Task: estimate the r2SCAN+SOC result for MgZnGe [P63/mmc].
Answer: mean atomic volume 18.6 A^3/atom

Task: estimate the HSE12 result for orthorhombic MgGa2GeN4 [Pmm2, No. 25] (with the lattice vectors of MgGa2SnN4).
Answer: computed energy band gap 2.19 eV

Q: What does OFR2 give for orthorhombic Ni2N [Pbcn, No. 60]?
A: The density of states within about 0.4 eV of the Fermi energy is 0.891 states/eV per atom.

Task: estimate the r²SCAN result for Mo6MnFeAl4C4 [Cm] (+2.4% uniaxial strain along [010], other dimensions held).
Answer: total magnetic moment per atom 0.18 μB per atom

Task: estimate the PBEsol result for tetragonal Mg3PtAu2 [P4/mmm, No. 123] (remark: without LO-TO splitting).
Answer: ω_max(Γ) 300 1/cm

Task: estimate the PBEsol result for ScAgSe2 [P-3m1] (+1.5% biaxial strain in the (10-10) plane) (remark: doubtful).
Answer: electron band mass 0.39 m_0

Task: estimate the PBEsol result for MnZnF4 [P-1] (remark: not the ground state).
Answer: total magnetic moment per atom 0.83 μB per atom

Q: What does PET-MAD-S 1.6 (machine-learned potential) give for cubic K2CdZnF6 [Fm-3m, No. 225] (with the lattice vectors of Rb2CdZnF6)?
A: The longitudinal wave velocity of the polycrystalline aggregate is 4.942 km/s, the transverse acoustic velocity vT in polycrystalline form is 2.548 km/s and the elastic Debye temperature θD is 341.6 K.

Q: What does r²SCAN give for tetragonal Cs2CdGeO4 [I-4, No. 82]?
A: The K0 is 55 GPa.

Task: estimate the r2SCAN+D3(BJ) result for HfZr2S2Te4 [Cm] (-1.2% biaxial strain in the (001) plane).
Answer: maximum first-shell Zr–neighbour separation r_max 2.905 Å and strain component in the direction normal to (001) 0.689 %

Task: estimate the SevenNet-l3i5+D3(BJ) (machine-learned potential) result for rhombohedral Bi2TeI [R-3m, No. 166] (-2.4% (0001) biaxial strain, out-of-plane dimension fixed).
Answer: strain energy per atom 7.786 meV/atom and half-trace of the in-plane stress tensor (compression negative) -1.492 GPa

Task: estimate the r²SCAN result for orthorhombic Fe2CoPt2Ni3 [Pmmm, No. 47].
Answer: total magnetic moment per atom 1.42 μB per atom

Q: What does MACE-MPA-0+D3(BJ) (machine-learned potential) give for triclinic N [P-1, No. 2] (ε = +1.5% along [010], all other strain components zero)?
A: The strain energy per atom is 0.121 meV/atom and the axial stress under uniaxial loading (tensile positive) is 0.054 GPa.

Task: estimate the LDA result for orthorhombic CsAuMnTe2 [Cmme, No. 67] (parallel spin alignment).
Answer: computed energy band gap 0.00 eV

Task: estimate the r²SCAN result for trigonal BeZn5Se2Te4 [P3m1, No. 156].
Answer: mean atomic volume 25.6 A^3/atom

Q: What does PBEsol give for trigonal ScInPbCl6 [P312, No. 149]?
A: The formation energy per atom is -1.53 eV atom⁻¹.

Task: estimate the PBEsol result for orthorhombic Sr2PbSb2 [Cmc2_1, No. 36].
Answer: mean atomic volume 34.2 A^3/atom

Task: estimate the r2SCAN+D3(BJ) result for WTiSSe3 [C2/m] (at 0.5 GPa).
Answer: maximum first-shell S–neighbour separation r_max 2.491 Å and (V − V0)/V0 -1.185 %

Q: What does r²SCAN give for rhombohedral AgInSe2 [R-3m, No. 166]?
A: The mean atomic volume is 22.6 A^3/atom.
When AgInSe2 (I-42d) is measured, the volume is 27.27 Å³/atom (diffraction).

Q: What does LDA give for cubic MgCdGe [F-43m, No. 216]?
A: The K0 is 60 GPa.

Q: What does SevenNet-l3i5 (machine-learned potential) give for orthorhombic V5Ge [Cmmm, No. 65]?
A: The formation energy per atom is -0.18 eV atom⁻¹.

Task: estimate the r²SCAN result for tetragonal Y2Mn3CoSi4 [P-4m2, No. 115].
Answer: total magnetic moment per atom 0.71 μB per atom

Task: estimate the EAM (force field) result for Ta2W3Ti2 [R-3m].
Answer: mean atomic volume 16.9 A^3/atom

Task: estimate the PBEsol result for cubic Cs2TlAlCl6 [Fm-3m, No. 225] ((111) biaxial strain, ε = +0.75%).
Answer: orientationally averaged effective hole mass (harmonic average) 1.200 m_0, strain energy per atom 0.172 meV/atom and half-trace of the in-plane stress tensor (compression negative) 0.168 GPa